Calculated properties

Crystal & Symmetry & System & Functional & Result & observed \\
\hline
As2 O6 Se1 & Ccce, orthorhombic & - & HSE12s & calculated minimum vertical band gap 2.666 eV; median optical transition energy 6.555 eV & - \\
Cu2 Ga2 S1 Se3 & P1, triclinic & - & HSE06 & calculated minimum vertical band gap 1.534 eV & CuGaS0.5Se1.5 (alloy, I-42d): optical gap 1.67 eV (absorption) \\
Bi4 Li1 Nb3 O14 & C2/c, monoclinic & - & CAM-B3LYP & calculated minimum vertical band gap 7.005 eV & band gap 3.0 eV (UV-visible spectra) \\
Cd6 S5 Te1 & R3, rhombohedral & - & MGGAC & calculated minimum vertical band gap 1.975 eV & - \\
Hf4 S4 Se6 Sn1 & P3m1, trigonal & +1% uniaxial strain along [1-100] & HSE06 & calculated minimum vertical band gap 1.720 eV & - \\
C1 N2 O2 Y2 & P-3m1, trigonal & - & WC & calculated minimum vertical band gap 3.986 eV & - \\
Al1 Hf4 In1 Pt4 Sb2 & I-4, tetragonal & - & WC & calculated minimum vertical band gap 0.932 eV & - \\
rock salt KBr & - & -1.5% uniaxial strain along [111] & HSE06 & calculated minimum vertical band gap 5.523 eV & unstrained KBr (Fm-3m): band gap 7.4 eV \\
C2 Si1 Ti1 & Pmc2$_{1}$, orthorhombic & on the lattice of HfSiC2 & HSE06 & calculated minimum vertical band gap 1.396 eV & - \\
As2 S1 Se2 & R-3m, rhombohedral & - & HSE06+D3(BJ) & calculated minimum vertical band gap 0.680 eV & - \\
C$_{2}$H$_{12}$N$_{12}$O$_{4}$ & C2/c, monoclinic & at 1 GPa & rVV10 & calculated minimum vertical band gap 2.002 eV & - \\
Cd2 Mg1 Te3 & P3m1, trigonal & - & HSE06@PBE & calculated minimum vertical band gap 1.859 eV & - \\